In the lab, MgMoO4 (C2/m) shows an optical gap of 4.97 eV (the energy at which the edge's Urbach tails converge, from 100 to 500 K, by optical absorption, on a single crystal). According to HSE06 hybrid DFT, beta-MgMoO<sub>4</sub> [C2/m] (+4.5% strain applied along the [100] axis) has a calculated lowest direct bandgap of 5.279 eV, a strain-induced change in total energy of 8.754 meV/atom and a uniaxial stress (tension positive) of 4.791 GPa.
As measured, HfS3 (monoclinic ZrSe3-type, P21/m) has a smallest direct gap of 2.3 eV (nanostructure, UV-vis-NIR absorption). At the optB88-vdW level, orthorhombic HfS<sub>3</sub> [Cmcm] ((010) in-plane biaxial strain of +2%) shows a calculated lowest direct bandgap of 1.029 eV.
In the lab, AgGaSe2 (chalcopyrite, I-42d) shows a band gap of 1.8 eV (298 K). According to HSE06 hybrid DFT, orthorhombic AgGaSe<sub>2</sub> [Ibam] (remark: doubtful: it relaxed to a cell whose proportions differ from the given one's by over 8%) has a calculated lowest direct bandgap of 2.432 eV and a harmonic average of the effective mass of holes over crystal directions of 1.242 m₀.
At the HSEsol level, triclinic ordered FeSi<sub>4</sub>As<sub>1.5</sub>P<sub>2.5</sub> [P1] (P1 site ordering, fraction of unlike pairs = 58%) shows a calculated lowest direct bandgap of 1.936 eV.
According to DFT-LDA, tetragonal Cs<sub>2</sub>HfF<sub>4</sub>I<sub>2</sub> [I4/mmm] has a calculated lowest direct bandgap of 4.565 eV.
Experimentally, YNbO4 (C2/c) has a band gap of 4.1 eV. At the DFT (PBEsol) level, tetragonal YNbO<sub>4</sub> shows a calculated lowest direct bandgap of 4.012 eV.
According to HSE06 hybrid DFT, triclinic RbPH [P1] has a calculated lowest direct bandgap of 2.822 eV, a Hill shear modulus of 4.36 GPa, a Young's modulus (Voigt–Reuss–Hill average) of 11.53 GPa, a Hill-averaged Poisson ratio of 0.322, an aggregate compressional wave velocity V<sub>P</sub> of 2.733 km s⁻¹ and a polycrystalline transverse sound velocity of 1.400 km s⁻¹.
At the r2SCAN meta-GGA level, trigonal Mg<sub>2</sub>Hg<sub>3</sub>ZnS<sub>6</sub> [P3m1] (at a pressure of 2 GPa) shows a calculated lowest direct bandgap of 0.927 eV.
According to DD-r2SCANH, phenacite-type Ge<sub>3</sub>N<sub>4</sub> has a calculated lowest direct bandgap of 4.385 eV.
According to HSE12, cubic Rb<sub>2</sub>LiInH<sub>6</sub> [Fm-3m] has a calculated lowest direct bandgap of 2.853 eV and a harmonic average of the effective mass of holes over crystal directions of 0.498 m₀.
According to GFN1-xTB (tight binding), orthorhombic ordered Si<sub>0.75</sub>Ge<sub>0.25</sub>C [Amm2] has a calculated lowest direct bandgap of 3.381 eV.
According to HSE06+D3, C6FI2N3O6 [C2] (+2% uniaxial strain along [001], other dimensions held) has a calculated lowest direct bandgap of 3.274 eV, a strain-induced change in total energy of 0.043 meV/atom and a uniaxial stress (tension positive) of 0.414 GPa.
According to HSE06 hybrid DFT, Ga4Al3InAs6Sb2 [Cm] has a calculated lowest direct bandgap of 0.960 eV and a harmonic average of the effective mass of holes over crystal directions of 0.175 m₀.
According to r2SCAN meta-GGA, Cd2SeTe [P3m1] (+3% biaxial strain in the (11-20) plane) has a calculated lowest direct bandgap of 0.315 eV.
At the HSE06 hybrid DFT level, monoclinic ordered In<sub>0.2</sub>Ga<sub>0.2</sub>Al<sub>0.6</sub>Sb [Cm] ((001) in-plane biaxial strain of +1.6%) shows a calculated lowest direct bandgap of 1.167 eV.
At the GLLB-SC level, hexagonal CsSrCO<sub>3</sub>F [P-6m2] ((11-20) in-plane biaxial strain of -2%) shows a calculated lowest direct bandgap of 8.858 eV.
According to HSE06 hybrid DFT, monoclinic Cd<sub>3</sub>Sn<sub>2</sub>Se<sub>2</sub>Te<sub>3</sub> [C2/m] (at the lattice parameters of Pb<sub>3</sub>Sn<sub>2</sub>Se<sub>2</sub>Te<sub>3</sub>) (remark: doubtful) has a calculated lowest direct bandgap of 0.952 eV.
At the HSE06 hybrid DFT level, tetragonal NaCdPS<sub>4</sub> [I-4] shows a calculated lowest direct bandgap of 4.506 eV and a harmonic average of the effective mass of holes over crystal directions of 1.622 m₀.
According to DFT-LDA, rhombohedral TiNBr [R-3m] ((0001) in-plane biaxial strain of -0.75%) has a calculated lowest direct bandgap of 1.049 eV.
At the r2SCANh level, tetragonal BiAsO<sub>4</sub> [I4<sub>1</sub>/a] shows a calculated lowest direct bandgap of 4.449 eV.
At the DSH level, C3HClTe3 [P21/c] (at 6 GPa) shows a calculated lowest direct bandgap of 1.379 eV.
According to vdW-DF, SiGe [I-4] has a calculated lowest direct bandgap of 1.488 eV.
At the HLE17 level, hexagonal LaFCl<sub>2</sub> [P6<sub>3</sub>/mmc] ((0001)-plane biaxial strain: +1.6%, cell clamped out of plane) (remark: doubtful) shows a calculated lowest direct bandgap of 2.123 eV.
When ZnTe (P63mc) is measured, the band gap is 2.3 eV (nanostructure, micro-photoluminescence of single nanowires at room temperature). When unstrained ZnTe (zincblende, F-43m) is measured, the hole mass is 0.65 m_e (300 K). According to HSE06 hybrid DFT, hexagonal ZnTe [P6<sub>3</sub>mc] (+1% strain applied along the [11-20] axis) has a calculated lowest direct bandgap of 2.136 eV, a harmonic average of the effective mass of holes over crystal directions of 0.316 m₀, a strain-induced change in total energy of 0.213 meV/atom and a uniaxial stress (tension positive) of 0.636 GPa.